Relaxed structures from a DFT study of Fe on Pb's site in PbZrO3 (Pbam)

They can include metastable forms and reference structures, such as a clean host or a free molecule. Learned potentials proposed many of the starting structures, and made any amorphous part.

A periodic cell (FeO48Pb15Zr16, charge -1, atomic moments summing to 1 μB), relaxed in r2SCAN with forces of up to 0.15 eV/Å left:
80
Lattice="-5.9157 0 8.2202 5.9157 0 8.2202 0 11.8259 0" pbc="T T T"
O 0.264 2.732 1.915
O -0.14 8.923 1.917
Zr 1.434 4.436 2.056
O -0.059 5.828 2.143
Zr -1.429 7.339 2.083
O -0.086 11.702 2.418
Pb 1.798 7.455 4.014
O -1.319 1.81 4.081
O 1.63 4.061 4.109
O -1.691 7.681 4.116
O 1.354 9.973 4.117
Pb -1.163 10.355 4.081
Pb 1.168 1.553 4.196
Pb -1.747 4.321 4.259
O -3.039 5.94 5.838
O -0.074 11.736 5.807
O 2.924 0.055 6.044
O -0.158 5.746 5.974
O 2.817 6.012 5.982
O -2.954 11.824 5.992
Zr 1.443 4.462 6.148
Zr -1.54 1.436 6.165
Zr 4.431 1.444 6.194
O 0.271 2.69 6.196
O -2.622 3.193 6.21
Zr -1.428 7.341 6.177
Zr -4.388 10.429 6.16
Zr 1.545 10.389 6.158
O -3.132 8.726 6.342
O 3.168 3.093 6.43
O 2.834 8.827 6.439
O -0.125 8.899 6.458
O 4.871 1.313 8.216
O -1.203 1.368 8.218
Pb 1.296 1.745 8.217
Fe -5.565 2.764 8.216
Pb -1.654 4.324 8.218
O -4.195 4.357 8.217
O 1.32 4.382 8.216
Pb 4.189 4.434 8.218
O -1.769 7.045 8.218
O 4.279 7.337 8.217
Pb 1.813 7.548 8.225
Pb -4.203 7.681 8.222
Pb 4.717 10.049 8.225
Pb -1.136 10.23 8.22
O -4.645 10.345 8.217
O 1.18 10.647 8.216
O 3.171 3.097 10.003
O 2.841 8.835 9.989
O -0.117 8.893 9.972
O -3.122 8.735 10.086
Zr 4.431 1.444 10.24
O 0.275 2.687 10.237
O -2.617 3.2 10.224
Zr -1.541 1.437 10.27
Zr 1.443 4.463 10.285
Zr -1.428 7.342 10.261
Zr -4.386 10.431 10.277
Zr 1.544 10.391 10.277
O -2.959 0.007 10.446
O 2.919 0.059 10.386
O 2.812 6.018 10.44
O -0.166 5.738 10.455
O -3.046 5.947 10.597
O -0.078 11.735 10.627
Pb 1.167 1.556 12.239
Pb -1.746 4.327 12.178
O 1.63 4.064 12.324
O -1.69 7.682 12.319
O 1.355 9.972 12.316
O -1.318 1.814 12.352
Pb 1.795 7.46 12.439
Pb -1.164 10.354 12.359
O -0.082 11.705 14.011
O -0.053 5.833 14.289
Zr 1.434 4.436 14.379
Zr -1.429 7.34 14.355
O 0.262 2.734 14.519
O -0.144 8.928 14.512

A periodic cell (FeO48Pb15Zr16, charge -1, atomic moments summing to 3 μB), relaxed in r2SCAN with forces of up to 0.18 eV/Å left:
80
Lattice="-5.9157 0 8.2202 5.9157 0 8.2202 0 11.8259 0" pbc="T T T"
O -0.127 8.914 1.813
O 0.272 2.721 1.961
Zr 1.441 4.433 2.067
Zr -1.418 7.342 2.071
O -0.048 5.83 2.174
O -0.083 11.704 2.415
O -1.314 1.816 4.112
O 1.657 4.052 4.12
Pb 1.817 7.402 4.059
O -1.653 7.72 4.11
O 1.338 9.962 4.114
Pb -1.164 10.379 4.114
Pb 1.168 1.536 4.164
Pb -1.776 4.335 4.181
O -3.013 5.941 5.795
O -0.055 11.753 5.804
O 2.859 5.985 5.891
O 2.919 0.049 5.988
O -0.114 5.789 6
O -2.947 11.823 5.959
Zr -1.541 1.447 6.174
Zr 4.427 1.445 6.18
Zr 1.435 4.451 6.151
Zr -1.426 7.352 6.168
Zr -4.376 10.419 6.158
Zr 1.553 10.375 6.154
O 0.268 2.723 6.297
O -2.642 3.18 6.269
O 3.196 3.109 6.371
O -3.12 8.745 6.371
O 2.837 8.806 6.448
O -0.126 8.919 6.457
O -1.17 1.234 8.218
O 4.71 1.29 8.217
Pb 1.267 1.586 8.217
Fe -5.383 2.654 8.218
Pb -1.7 4.381 8.218
Pb 4.119 4.429 8.219
O -4.165 4.534 8.216
O 1.603 4.582 8.217
O -1.775 7.019 8.217
O 4.199 7.146 8.217
Pb 1.801 7.504 8.226
Pb -4.197 7.629 8.223
Pb 4.761 10.193 8.224
Pb -1.144 10.257 8.219
O -4.647 10.444 8.216
O 1.195 10.703 8.216
O 2.847 8.816 9.979
O -0.117 8.911 9.972
O 0.271 2.721 10.136
O 3.2 3.115 10.064
O -3.109 8.755 10.057
O -2.638 3.187 10.163
Zr -1.542 1.449 10.262
Zr 4.427 1.444 10.255
Zr 1.433 4.453 10.284
Zr -1.428 7.353 10.269
Zr -4.375 10.42 10.277
Zr 1.552 10.377 10.282
O 2.912 0.056 10.444
O -0.124 5.78 10.429
O -2.953 0.007 10.478
O 2.849 5.996 10.532
O -3.02 5.948 10.64
O -0.06 11.75 10.63
Pb 1.169 1.536 12.273
O -1.314 1.818 12.322
O 1.658 4.055 12.313
Pb -1.775 4.343 12.255
O -1.652 7.719 12.324
O 1.338 9.959 12.318
Pb -1.163 10.379 12.327
Pb 1.817 7.404 12.39
O -0.077 11.708 14.014
O -0.04 5.837 14.256
Zr 1.442 4.433 14.367
Zr -1.419 7.343 14.367
O 0.272 2.723 14.474
O -0.133 8.919 14.617

A periodic cell (FeO48Pb15Zr16, charge +1, atomic moments summing to 2.9 μB), relaxed in r2SCAN with forces of up to 0.14 eV/Å left:
80
Lattice="-5.9157 0 8.2202 5.9157 0 8.2202 0 11.8259 0" pbc="T T T"
O 0.298 2.696 1.814
O -0.125 8.903 1.794
Zr 1.489 4.48 2.113
Zr -1.416 7.338 2.072
O -0.072 5.795 2.168
O -0.081 11.72 2.437
O -1.265 1.872 4.094
O 1.557 4.036 4.094
Pb -1.711 4.373 4.146
Pb 1.826 7.473 4.074
O -1.662 7.684 4.116
O 1.346 9.971 4.116
Pb 1.19 1.455 4.204
Pb -1.164 10.347 4.156
O -0.038 11.788 5.787
O -2.948 0.023 5.923
O 2.878 5.949 5.871
O -3.044 5.961 5.887
O 2.917 0.058 6.035
O -0.124 5.775 6.027
Zr 4.398 1.434 6.121
Zr 1.44 4.447 6.138
Zr -1.55 1.474 6.18
Zr -1.417 7.363 6.184
Zr -4.373 10.438 6.159
Zr 1.546 10.354 6.168
O 3.192 3.102 6.348
O -2.62 3.218 6.267
O 0.245 2.753 6.376
O -3.108 8.766 6.365
O 2.827 8.782 6.424
O -0.137 8.952 6.42
O -1.207 1.215 8.218
O 4.909 1.389 8.217
Pb 1.258 1.546 8.216
Fe -5.504 2.589 8.217
O -4.447 4.149 8.217
Pb -1.527 4.35 8.219
Pb 4.072 4.503 8.216
O 1.665 4.657 8.217
O -1.737 7.049 8.217
O 4.154 7.096 8.217
Pb 1.78 7.49 8.222
Pb -4.195 7.698 8.221
Pb 4.792 10.155 8.225
Pb -1.186 10.264 8.218
O -4.635 10.457 8.217
O 1.175 10.69 8.216
O 2.836 8.792 10.002
O -0.131 8.947 10.011
O 0.248 2.751 10.059
O 3.197 3.108 10.089
O -3.101 8.772 10.065
O -2.616 3.223 10.165
Zr 4.398 1.434 10.314
Zr -1.551 1.474 10.256
Zr 1.439 4.449 10.295
Zr -1.418 7.365 10.253
Zr -4.372 10.438 10.277
Zr 1.547 10.354 10.267
O 2.913 0.062 10.393
O -0.133 5.766 10.404
O -2.954 0.029 10.516
O -3.05 5.966 10.547
O 2.871 5.958 10.56
O -0.041 11.787 10.647
Pb 1.19 1.456 12.23
O -1.265 1.875 12.34
O 1.557 4.039 12.339
Pb -1.709 4.38 12.286
O -1.662 7.683 12.319
O 1.347 9.972 12.317
Pb -1.162 10.346 12.285
Pb 1.825 7.476 12.377
O -0.077 11.724 13.991
Zr 1.49 4.479 14.322
O -0.064 5.801 14.265
Zr -1.415 7.339 14.365
O 0.295 2.699 14.62
O -0.129 8.908 14.637

A periodic cell (FeO48Pb15Zr16, charge +1, atomic moments summing to 4.8 μB), relaxed in r2SCAN with forces of up to 0.11 eV/Å left:
80
Lattice="-5.9157 0 8.2202 5.9157 0 8.2202 0 11.8259 0" pbc="T T T"
O -0.123 8.899 1.737
O 0.323 2.684 1.848
Zr 1.474 4.489 2.121
Zr -1.429 7.35 2.066
O -0.086 5.795 2.205
O -0.083 11.725 2.428
Pb 1.186 1.467 4.15
O -1.272 1.861 4.099
O 1.571 4.043 4.109
Pb -1.744 4.367 4.074
Pb 1.82 7.451 4.075
O -1.655 7.706 4.113
O 1.343 9.972 4.115
Pb -1.163 10.355 4.169
O 2.882 5.954 5.809
O -0.034 11.786 5.788
O -2.957 0.027 5.937
O -3.036 5.955 5.877
O 2.91 0.061 6.027
Zr 4.387 1.43 6.127
Zr 1.427 4.451 6.146
O -0.087 5.814 6.055
Zr -1.542 1.475 6.176
Zr -1.415 7.37 6.182
Zr -4.371 10.426 6.166
Zr 1.545 10.351 6.167
O 3.219 3.133 6.31
O -2.67 3.172 6.303
O 0.238 2.77 6.402
O -3.116 8.766 6.388
O -0.142 8.964 6.412
O 2.836 8.78 6.462
O -1.196 1.177 8.218
O 4.846 1.388 8.217
Pb 1.242 1.518 8.216
Fe -5.325 2.438 8.217
O -4.389 4.252 8.217
Pb -1.658 4.351 8.219
Pb 4.104 4.464 8.215
O 1.802 4.698 8.217
O 4.122 6.959 8.217
O -1.746 7.051 8.217
Pb 1.761 7.47 8.222
Pb -4.194 7.641 8.221
Pb 4.788 10.221 8.222
Pb -1.193 10.28 8.219
O -4.648 10.576 8.217
O 1.169 10.705 8.216
O 0.244 2.765 10.035
O -3.11 8.772 10.044
O 2.845 8.79 9.964
O -0.135 8.957 10.018
O 3.226 3.14 10.127
O -2.666 3.177 10.131
Zr 4.387 1.429 10.308
Zr -1.543 1.475 10.259
Zr 1.427 4.452 10.288
Zr -1.415 7.37 10.254
Zr -4.372 10.427 10.27
Zr 1.546 10.35 10.268
O 2.904 0.067 10.401
O -0.098 5.804 10.377
O -2.964 0.036 10.502
O -3.042 5.96 10.555
O 2.872 5.965 10.622
O -0.039 11.782 10.645
Pb 1.185 1.468 12.282
O -1.271 1.861 12.335
O 1.572 4.043 12.324
O -1.654 7.703 12.322
O 1.345 9.972 12.318
Pb -1.162 10.356 12.273
Pb -1.74 4.372 12.356
Pb 1.817 7.45 12.374
O -0.08 11.727 14.004
O -0.077 5.801 14.227
Zr 1.476 4.487 14.313
Zr -1.427 7.349 14.371
O 0.321 2.687 14.587
O -0.127 8.902 14.693

A periodic cell (FeO48Pb15Zr16, charge +3, atomic moments summing to 2.9 μB), relaxed in r2SCAN with forces of up to 0.23 eV/Å left:
80
Lattice="-5.9157 0 8.2202 5.9157 0 8.2202 0 11.8259 0" pbc="T T T"
O -0.177 9.05 1.708
Zr -1.435 1.49 2.02
Zr 1.44 4.384 2.049
O 0.089 2.914 2.104
O 0.15 6.03 2.133
Zr -1.38 7.38 2.062
O -0.006 11.823 2.506
Pb 1.769 7.376 3.993
Pb -1.198 10.408 4.04
Pb 1.106 1.58 4.143
O -1.512 1.691 4.122
O 1.689 4.132 4.141
O -1.582 7.733 4.106
O 1.295 10.023 4.094
Pb -1.72 4.368 4.197
O -3.09 6.009 5.795
O 2.852 6.042 5.866
O -0.282 11.66 5.918
O -0.151 5.756 6.048
O 2.752 0.156 6.079
Zr 4.206 1.493 6.102
Zr 1.485 10.318 6.141
Zr -1.564 1.524 6.215
Zr -4.413 4.46 6.193
Zr 1.424 4.474 6.171
Zr -1.419 7.374 6.155
O 0.223 2.723 6.274
O -2.581 3.306 6.324
O -3.503 0.446 6.425
O 3.228 3.185 6.424
O -2.934 8.917 6.491
O -0.041 8.851 6.474
O 2.921 8.892 6.495
Fe -5.11 0.836 7.262
O 5.069 1.136 8.117
Pb 1.772 7.446 8.141
Pb -1.204 10.318 8.145
O -4.078 4.774 8.239
O 1.772 4.757 8.229
O -1.75 7.022 8.239
O 4.162 7.039 8.226
Pb 4.531 10.194 8.206
O 1.175 10.686 8.216
O -4.812 11.068 8.184
O -1.208 1.249 8.253
Pb 1.221 1.471 8.277
Pb -1.674 4.423 8.259
Pb 4.187 4.461 8.279
Pb -4.202 7.325 8.343
O 3.098 3.004 9.972
O 2.78 8.732 10.026
O -3.19 8.745 10.068
O 0.195 2.805 10.16
O -2.755 3.118 10.163
O -0.255 9.111 10.182
Zr 1.58 10.389 10.247
O 3.023 11.816 10.22
Zr -1.562 1.478 10.279
Zr 1.459 4.431 10.274
Zr -1.41 7.37 10.26
Zr -4.418 10.418 10.271
O 0.069 5.969 10.474
O -2.826 11.693 10.546
O 0.032 0.03 10.59
O 3.007 5.885 10.645
O -2.915 5.944 10.671
Pb -1.224 10.315 12.017
Pb 1.246 1.576 12.159
Pb 1.806 7.29 12.173
Pb -1.778 4.45 12.268
O -1.3 1.81 12.383
O 1.632 4.04 12.354
O -1.606 7.818 12.35
O 1.446 10.128 12.355
O -0.106 11.754 14.18
O -0.114 5.732 14.289
Zr 1.505 10.146 14.346
Zr -1.42 7.326 14.369
O 0.542 2.431 14.682
O -0.015 8.879 14.756

A periodic cell (FeO48Pb15Zr16, atomic moments summing to 3.9 μB), relaxed in r2SCAN with forces of up to 0.15 eV/Å left:
80
Lattice="-5.9157 0 8.2202 5.9157 0 8.2202 0 11.8259 0" pbc="T T T"
O 0.07 2.889 1.747
O -0.063 8.915 1.799
Zr -1.395 1.509 2.055
Zr 1.408 4.39 2.074
Zr -1.391 7.396 2.059
O 0.019 5.916 2.247
O -0.261 11.64 2.187
Fe 2.459 0.506 4.111
O -1.72 1.754 4.11
O 1.669 4.141 4.11
Pb -1.764 4.543 4.106
Pb 1.827 7.283 4.11
O -1.609 7.758 4.111
O 1.355 10.381 4.111
Pb -1.214 10.485 4.108
O -2.921 5.897 5.774
O 2.975 5.918 5.76
O -3.134 0.141 5.957
O 2.703 0.196 6.01
O 0.024 5.921 5.974
O -0.258 11.644 6.032
Zr 1.41 4.39 6.147
Zr -1.393 1.509 6.165
Zr -1.388 7.396 6.164
Zr 1.489 10.315 6.212
Zr -4.378 10.364 6.174
O -3.087 8.778 6.352
O 2.838 8.803 6.358
O -0.067 8.918 6.432
O 0.069 2.893 6.469
O -2.878 3.029 6.524
O 3.074 3.079 6.54
O -1.626 1.115 8.235
O 4.286 1.112 8.206
Pb 1.791 1.519 8.172
Pb -1.743 4.395 8.202
Pb 4.171 4.399 8.239
O -4.179 4.863 8.217
O 1.736 4.86 8.224
O -1.774 7.066 8.216
O 4.146 7.066 8.224
Pb -4.163 7.425 8.217
Pb 1.753 7.429 8.229
Pb -1.176 10.411 8.225
Pb 4.735 10.404 8.227
O -4.638 10.699 8.212
O 1.278 10.705 8.229
Pb -4.122 1.525 8.264
O 3.043 3.032 9.919
O -2.84 3.08 9.903
O -0.077 8.929 10.016
O 0.091 2.883 10.09
O -3.07 8.807 10.082
O 2.844 8.793 10.076
Zr -4.424 10.315 10.23
Zr -1.39 1.526 10.252
Zr 1.425 4.447 10.275
Zr -1.386 7.402 10.267
Zr 1.539 10.363 10.269
O -3.213 0.196 10.432
O 2.78 0.143 10.485
O 0.013 5.914 10.452
O -0.197 11.691 10.491
O -2.945 5.92 10.678
O 2.99 5.902 10.666
Pb 1.754 1.439 12.332
O -1.809 1.658 12.33
O 1.73 4.039 12.331
Pb -1.832 4.508 12.325
Pb 1.832 7.421 12.347
O -1.58 7.723 12.33
O 1.293 10.074 12.33
Pb -1.11 10.287 12.336
O 0.025 5.926 14.204
O -0.192 11.698 14.167
Zr -1.392 1.528 14.408
Zr 1.426 4.447 14.386
Zr -1.388 7.401 14.395
O 0.088 2.886 14.575
O -0.088 8.939 14.632

A periodic cell (FeO48Pb15Zr16, charge +2, atomic moments summing to 3.8 μB), relaxed in r2SCAN with forces of up to 0.23 eV/Å left:
80
Lattice="-5.9157 0 8.2202 5.9157 0 8.2202 0 11.8259 0" pbc="T T T"
O 0.067 2.905 1.714
O -0.068 8.906 1.793
Zr 1.416 10.298 1.979
Zr -1.373 1.506 2.063
Zr 1.407 4.393 2.082
Zr -1.415 7.389 2.073
O 0.046 5.944 2.29
O -0.242 11.645 2.284
Fe 2.743 0.189 4.109
O -1.721 1.783 4.109
O 1.666 4.134 4.11
Pb -1.74 4.557 4.106
Pb 1.705 7.212 4.121
O -1.649 7.722 4.11
O 1.648 10.531 4.109
Pb -1.451 10.604 4.132
O 2.992 5.941 5.693
O -2.899 5.851 5.822
O -3.071 0.07 5.854
O 2.773 0.153 5.916
O 0.063 5.959 5.927
O -0.222 11.667 5.922
Zr 1.412 4.389 6.143
Zr -1.372 1.511 6.162
Zr -1.408 7.388 6.151
Zr 1.412 10.303 6.245
Zr -4.388 10.376 6.204
O -3.123 8.758 6.338
O 2.815 8.815 6.407
O -0.087 8.925 6.413
O 0.053 2.923 6.498
O -2.917 2.974 6.529
O 3.08 3.071 6.532
O -1.626 1.084 8.232
O 4.289 1.076 8.207
Pb -4.175 1.647 8.196
Pb -1.743 4.43 8.168
O -4.174 4.846 8.224
O 1.738 4.844 8.217
O -1.773 7.068 8.214
O 4.149 7.072 8.222
Pb -4.177 7.424 8.216
Pb 1.735 7.431 8.235
Pb 4.678 10.372 8.201
O -4.597 10.751 8.219
O 1.319 10.754 8.221
Pb 1.75 1.633 8.268
Pb 4.171 4.427 8.274
Pb -1.227 10.38 8.291
O 3.012 2.983 9.909
O -2.832 3.074 9.912
O -3.077 8.833 10.023
O -0.098 8.947 9.978
O 0.134 2.843 10.076
O 2.829 8.792 10.073
Zr -1.386 1.536 10.205
Zr 1.529 10.37 10.245
Zr 1.411 4.479 10.285
Zr -1.417 7.413 10.263
O -3.159 0.165 10.522
O -0.018 5.913 10.467
O -0.194 11.683 10.492
O 2.817 0.098 10.565
O 3.005 5.861 10.614
O -2.937 5.945 10.742
O -1.903 1.499 12.33
Pb 1.753 1.488 12.337
O 1.721 4.053 12.331
Pb -1.831 4.509 12.32
O -1.507 7.887 12.327
O 1.239 9.997 12.328
Pb 1.797 7.424 12.36
Pb -1.022 10.232 12.358
O -0.158 11.721 14.142
O 0.014 5.948 14.192
Zr 1.412 4.477 14.376
Zr -1.42 7.413 14.401
Zr -1.385 1.539 14.457
O 0.118 2.866 14.6
O -0.136 8.989 14.645

A periodic cell (FeO48Pb15Zr16, charge +4), relaxed in r2SCAN with forces of up to 0.21 eV/Å left:
80
Lattice="-5.9157 0 8.2202 5.9157 0 8.2202 0 11.8259 0" pbc="T T T"
O 0.071 2.796 1.906
O -0.237 9.091 1.944
Zr -1.411 7.419 2.043
O -0.018 5.85 2.52
O 0.185 0.41 2.711
Fe 0.335 1.772 3.844
O -1.367 2.218 4.056
Pb -1.402 4.746 4.12
Pb 1.757 7.297 4.096
O -1.69 7.814 4.104
O 1.302 10.08 4.129
Pb -1.16 10.204 4.078
O 0.988 3.373 4.181
O 0.338 0.837 5.321
O -2.814 5.746 5.688
O 2.937 5.811 5.71
O 0.004 5.892 5.723
O -2.73 11.712 6.01
Zr 4.37 1.469 6.107
Zr 1.664 10.325 6.133
O 3.184 11.641 6.081
Zr 1.46 4.382 6.249
Zr -1.398 7.438 6.179
Zr -4.316 10.386 6.172
Zr -1.558 1.554 6.269
O -0.239 9.122 6.269
O 3.032 3.016 6.43
O -3.196 8.61 6.352
O 2.778 8.704 6.396
O -2.937 2.956 6.533
O -0.067 3.085 6.789
Pb 4.228 4.426 8.143
Pb 4.703 10.325 8.104
O -1.19 0.989 8.193
O 4.724 1.077 8.201
Pb -4.687 1.538 8.153
O 1.744 4.891 8.199
O 4.163 7.009 8.234
O -1.753 7.106 8.205
Pb -4.178 7.484 8.214
Pb 1.716 7.457 8.224
O 1.167 10.622 8.163
Pb 1.205 1.578 8.264
Pb -1.539 4.332 8.312
O -4.376 4.803 8.262
Pb -1.248 10.314 8.293
O -4.72 10.651 8.262
O 0.042 2.937 9.867
O 2.917 2.93 9.858
O -2.874 2.985 9.991
Zr 4.257 1.493 10.104
O 2.714 8.582 10.066
O -3.183 8.7 10.087
O -0.192 9.005 10.127
Zr -4.435 4.373 10.193
Zr 1.564 10.36 10.243
Zr -1.533 1.446 10.298
Zr 1.452 4.423 10.326
Zr -1.424 7.39 10.287
Zr -4.299 10.366 10.322
O -0.023 5.888 10.43
O 3.156 11.649 10.412
O -2.764 11.662 10.392
O 0.158 0.075 10.579
O -3.004 5.803 10.75
O 3.123 5.71 10.758
O -1.221 1.803 12.314
O 1.341 4.009 12.325
Pb -1.416 4.57 12.348
O -1.613 7.707 12.332
O 1.431 10.018 12.327
Pb -1.096 10.296 12.322
Pb 1.202 1.422 12.355
Pb 1.785 7.482 12.351
O 0.155 0.064 14.078
O -0.032 5.865 14.19
Zr 1.456 4.402 14.362
Zr -1.406 7.375 14.365
O -0.163 8.991 14.56
O 0.088 2.872 14.694

A periodic cell (FeO48Pb15Zr16, charge +4, atomic moments summing to 2 μB), relaxed in r2SCAN with forces of up to 0.18 eV/Å left:
80
Lattice="-5.9157 0 8.2202 5.9157 0 8.2202 0 11.8259 0" pbc="T T T"
O -0.243 9.088 1.937
O 0.154 2.684 1.999
Zr -1.427 7.429 2.044
O -0.04 5.825 2.514
O 0.079 0.32 2.71
Fe 0.346 1.833 3.75
O -1.37 2.225 4.03
Pb -1.43 4.819 4.142
Pb 1.757 7.322 4.112
O -1.691 7.766 4.113
O 1.323 10.049 4.137
Pb -1.165 10.248 4.055
O 1.062 3.47 4.201
O 0.389 0.904 5.246
O -2.845 5.762 5.739
O 2.942 5.818 5.735
O -0.001 5.907 5.755
O -2.704 11.715 5.995
Zr 4.366 1.468 6.099
Zr 1.671 10.303 6.138
O 3.183 11.638 6.08
Zr -1.509 1.566 6.244
Zr 1.465 4.373 6.212
Zr -1.398 7.465 6.188
Zr -4.298 10.399 6.164
O -0.229 9.125 6.29
O 3.041 3.01 6.45
O -3.198 8.622 6.359
O 2.781 8.691 6.399
O -2.932 2.927 6.5
O -0.071 3.106 6.798
Pb -4.662 1.522 8.128
Pb 4.72 10.301 8.089
O -1.185 0.993 8.173
O 4.731 1.086 8.191
Pb 4.205 4.427 8.159
O 1.765 4.882 8.208
O 4.162 7.008 8.234
O -1.762 7.117 8.215
Pb 1.708 7.418 8.222
Pb -4.171 7.49 8.229
O 1.16 10.635 8.162
Pb 1.212 1.59 8.264
Pb -1.515 4.343 8.314
O -4.41 4.746 8.283
Pb -1.258 10.324 8.29
O -4.716 10.653 8.251
O 0.046 2.938 9.857
O 2.931 2.922 9.889
O -2.855 2.994 10.006
Zr 4.236 1.426 10.08
O 2.703 8.577 10.072
O -3.189 8.715 10.083
O -0.206 9.012 10.126
Zr -4.403 4.384 10.241
Zr 1.531 10.339 10.232
Zr -1.529 1.444 10.292
Zr 1.461 4.422 10.323
Zr -1.431 7.388 10.29
Zr -4.32 10.377 10.336
O -0.03 5.885 10.422
O 3.128 11.626 10.407
O -2.808 11.701 10.376
O 0.149 0.078 10.573
O 3.087 5.738 10.738
O -3.009 5.827 10.724
Pb 1.201 1.431 12.349
O -1.216 1.813 12.308
O 1.3 4.016 12.33
O -1.621 7.714 12.336
O 1.416 10.016 12.329
Pb -1.37 4.54 12.359
Pb 1.779 7.481 12.361
Pb -1.096 10.269 12.351
O 0.168 0.071 14.077
O -0.032 5.854 14.188
Zr 1.458 4.392 14.386
Zr -1.405 7.358 14.37
O -0.17 8.996 14.549
O 0.093 2.857 14.677

A periodic cell (FeO48Pb15Zr16, charge -2), relaxed in r2SCAN:
80
Lattice="-5.9157 0 8.2202 5.9157 0 8.2202 0 11.8259 0" pbc="T T T"
O -0.047 8.829 1.743
Zr -1.466 1.519 2.057
O 0.289 2.663 2.071
Zr 1.442 4.4 2.095
Zr -1.41 7.388 2.061
O -0.242 11.538 2.133
O -0.104 5.789 2.268
O -1.337 1.332 4.107
Fe 0.167 2.705 4.106
O 1.715 3.953 4.106
Pb -1.532 4.544 4.115
Pb 1.856 7.394 4.09
O -1.726 7.739 4.106
O 1.253 10.106 4.107
Pb -1.165 10.566 4.104
O 2.873 5.936 5.758
O -0.118 5.782 5.952
O -3.24 6.177 6.042
O 2.934 0.029 6.095
Zr 4.357 1.468 6.149
O 0.292 2.66 6.143
Zr 1.439 4.403 6.117
Zr -1.413 7.394 6.149
Zr 1.556 10.371 6.147
O -0.25 11.536 6.082
O -3.099 0.162 6.206
Zr -1.467 1.518 6.155
Zr -4.369 10.373 6.161
O -2.724 3.158 6.334
O 3.237 3.161 6.393
O 2.843 8.778 6.354
O -0.039 8.82 6.474
O -2.948 8.928 6.507
Pb -1.21 10.385 8.002
Pb -4.599 1.432 8.108
Pb -4.159 7.439 8.104
O -1.143 1.26 8.235
O 4.776 1.26 8.195
Pb 4.177 4.423 8.173
O 1.726 4.669 8.171
O -1.75 7.014 8.223
O 4.168 7.012 8.208
O -4.702 10.704 8.21
O 1.213 10.702 8.221
Pb 1.311 1.435 8.322
Pb -1.737 4.417 8.263
O -4.195 4.67 8.257
Pb 1.765 7.443 8.312
Pb 4.708 10.392 8.436
O 2.956 8.912 9.929
O -2.694 3.149 10.027
O 0.273 2.728 10.106
O 3.184 3.146 10.096
O -3.082 8.769 10.097
O -0.009 8.851 10.082
O 2.835 0.146 10.221
O -2.966 0.016 10.344
Zr -1.557 1.473 10.284
Zr 1.431 4.446 10.272
O -0.168 5.757 10.348
Zr -1.415 7.402 10.251
Zr -4.358 10.371 10.285
Zr 1.55 10.374 10.265
O 2.696 6.157 10.395
O -3.036 5.931 10.675
O -0.053 11.763 10.658
Pb 1.145 1.57 12.336
O -1.282 1.833 12.327
O 1.428 4.209 12.326
Pb -1.683 4.486 12.343
Pb 1.772 7.34 12.316
O -1.614 7.685 12.327
O 1.42 10.023 12.324
Pb -1.116 10.386 12.307
O -0.062 11.755 13.991
O -0.186 5.741 14.303
Zr 1.429 4.449 14.379
Zr -1.416 7.409 14.397
O 0.287 2.719 14.536
O 0.012 8.831 14.58

A periodic cell (FeO48Pb15Zr16, charge -2, atomic moments summing to 2.1 μB), relaxed in r2SCAN with forces of up to 0.16 eV/Å left:
80
Lattice="-5.9157 0 8.2202 5.9157 0 8.2202 0 11.8259 0" pbc="T T T"
O 0.015 3.016 1.644
Zr -1.377 7.404 2.047
O -0.2 9.076 1.967
Zr -1.469 1.5 2.112
Zr 1.42 4.416 2.069
O 0.232 0.224 2.204
O 0.097 5.997 2.196
Fe 0.283 0.26 4.107
O -1.462 1.967 4.107
O 1.647 4.136 4.106
Pb -1.79 4.559 4.099
Pb 1.812 7.38 4.112
O -1.615 7.576 4.108
O 1.809 10.084 4.108
Pb -1.605 10.285 4.114
O -2.876 5.846 5.841
O 3.032 5.888 5.767
O 0.23 0.222 6.011
O 0.107 6.004 6.019
O -2.812 11.72 5.985
Zr -1.468 1.502 6.1
Zr 1.423 4.413 6.143
Zr 1.532 10.375 6.121
Zr 4.361 1.452 6.159
Zr -1.375 7.4 6.169
O -0.203 9.078 6.249
Zr -4.396 10.372 6.166
O 3.181 11.636 6.199
O -3.191 8.675 6.321
O 3.065 3.025 6.443
O 2.728 8.669 6.431
O -2.868 3.004 6.5
O 0.013 3.018 6.564
O -1.194 1.127 8.224
O 4.721 1.12 8.21
Pb -4.739 1.528 8.216
Pb 1.178 1.529 8.216
Pb -1.735 4.315 8.191
Pb 4.184 4.313 8.241
O -4.151 4.841 8.229
O 1.762 4.839 8.204
O -1.737 7.117 8.208
O 4.179 7.12 8.226
Pb -4.161 7.441 8.214
Pb 1.755 7.438 8.225
Pb 4.652 10.396 8.18
O -4.723 10.596 8.188
O 1.197 10.598 8.245
Pb -1.263 10.398 8.258
O 3.054 3.011 9.938
O 0.09 2.926 9.99
O -2.845 3.032 9.995
O -3.182 8.675 10.001
O 2.732 8.682 10.111
O -0.262 9.098 10.113
O -2.74 11.639 10.23
Zr -1.557 1.45 10.275
Zr 1.426 4.457 10.251
Zr -1.428 7.395 10.259
Zr -4.385 10.375 10.315
Zr 1.52 10.37 10.268
O 0.07 6.002 10.438
O 3.097 11.727 10.453
O 0.15 0.147 10.559
O 3.032 5.854 10.592
O -2.89 5.892 10.667
Pb 1.151 1.462 12.322
O -1.316 1.788 12.327
O 1.651 4.111 12.327
Pb -1.835 4.457 12.321
Pb 1.824 7.409 12.333
O -1.639 7.812 12.328
O 1.264 10.034 12.327
Pb -1.256 10.271 12.329
O 0.154 0.15 14.093
O 0.082 6.01 14.218
Zr 1.428 4.453 14.401
Zr -1.426 7.392 14.396
O -0.269 9.104 14.536
O 0.083 2.933 14.672
